## Pb$_{4}$PtTi$_{3}$O$_{12}$ (I4mm, tetragonal)
DFT (r2SCAN) results
net magnetic moment μ: 0.00 μB per atom

## ordered CsI$_{0.5}$Cl$_{0.5}$ (Fm$\bar{3}$m, cubic)
r²SCAN+rVV10 results
net magnetic moment μ: 0.00 μB per atom

## Cs$_{2}$CdBr$_{6}$ (P2/m, monoclinic)
r²SCAN+rVV10 results
net magnetic moment μ: 0.00 μB per atom

## EuCu$_{5}$ (P6/mmm, hexagonal)
DFT (r2SCAN) results
net magnetic moment μ: 1.21 μB per atom
lab value: saturation moment per atom 1.167 μB (single crystal, 2 K, saturation magnetisation)

## LaNiIn (P$\bar{6}$2m, hexagonal)
DFT (r2SCAN) results
net magnetic moment μ: 0.00 μB per atom

## Zr$_{4}$Al$_{3}$Ge (Pmm2, orthorhombic)
DFT (r2SCAN) results
net magnetic moment μ: 0.00 μB per atom

## In$_{6}$WO$_{12}$ (R$\bar{3}$, rhombohedral)
DFT (r2SCAN) results
net magnetic moment μ: 0.00 μB per atom

## CaCN$_{2}$ (R$\bar{3}$m, rhombohedral)
hybrid DFT (HSE06) results
net magnetic moment μ: 0.00 μB per atom

## NaNdTi$_{2}$O$_{6}$ (P2$_{1}$/m, monoclinic)
DFT (r2SCAN) results
remark: 4f moments left out
net magnetic moment μ: 0.00 μB per atom

## MoReSi$_{3}$ (P4/nmm, tetragonal)
DFT (r2SCAN) results
net magnetic moment μ: 0.00 μB per atom

## antifluorite K2PtCl6 (Fm-3m)
vdW-DF-cx results
net magnetic moment μ: 0.00 μB per atom

## LuOF (R$\bar{3}$m, rhombohedral)
r²SCAN+rVV10 results
net magnetic moment μ: 0.00 μB per atom

## RaSrO2 (R-3m)
DFT (r2SCAN) results
net magnetic moment μ: 0.00 μB per atom

## Ca3Sc2Si3O12 (Ia-3d)
r²SCAN+rVV10 results
net magnetic moment μ: 0.00 μB per atom

## Li4Ni5O7 (P-3m1)
DFT (r2SCAN) results
remark: the magnetic order is undecided
net magnetic moment μ: 0.00 μB per atom

## La$_{2}$Rh$_{2}$Al (C2/c, monoclinic)
DFT-PBEsol results
net magnetic moment μ: 0.00 μB per atom

## DyNiSb$_{2}$ (P4/nmm, tetragonal)
DFT (r2SCAN) results
remark: 4f moments left out
net magnetic moment μ: 0.00 μB per atom

## NaCuZnS$_{2}$ (P3m1, trigonal)
DFT (r2SCAN) results
net magnetic moment μ: 0.00 μB per atom

## ThRe₂B₂ (Fddd)
DFT (r2SCAN) results
net magnetic moment μ: 0.00 μB per atom

## NaLi$_{3}$SiO$_{4}$ (P1, triclinic)
DFT (LDA) results
net magnetic moment μ: 0.00 μB per atom

## Rh2BeH2 (I4/mmm)
DFT-PBE results
net magnetic moment μ: 0.00 μB per atom

## marcasite-type RuP2 (Pnnm)
DFT (r2SCAN) results
net magnetic moment μ: 0.00 μB per atom

## LiGaSnO$_{4}$ (P4$_{1}$22, tetragonal)
r²SCAN+rVV10 results
net magnetic moment μ: 0.00 μB per atom

## NdB$_{3}$O$_{6}$ (C2/c, monoclinic)
DFT (r2SCAN) results
remark: 4f moments left out
net magnetic moment μ: 0.00 μB per atom

## FeSi-type OsSi (P2$_{1}$3, cubic)
DFT (r2SCAN) results
net magnetic moment μ: 0.00 μB per atom

## TbIn(PO₄)₂ (I4̄m2)
DFT (r2SCAN) results
remark: 4f moments left out
net magnetic moment μ: 0.00 μB per atom

## PdAuZnGa (P4/nmm)
DFT-PBE results
net magnetic moment μ: 0.00 μB per atom

## La$_{2}$Sb (I4/mmm, tetragonal)
DFT-PBE results
net magnetic moment μ: 0.00 μB per atom

## Sr2IrB (P-3m1)
DFT (r2SCAN) results
net magnetic moment μ: 0.00 μB per atom

## ScZr2Te6 (P-31m)
DFT-PBE results
net magnetic moment μ: 0.00 μB per atom

## CaMgO$_{2}$ (R$\bar{3}$m, rhombohedral)
DFT (r2SCAN) results
net magnetic moment μ: 0.00 μB per atom

## K$_{2}$Cu$_{9}$S$_{7}$ (Imm2, orthorhombic)
DFT (r2SCAN) results
net magnetic moment μ: 0.00 μB per atom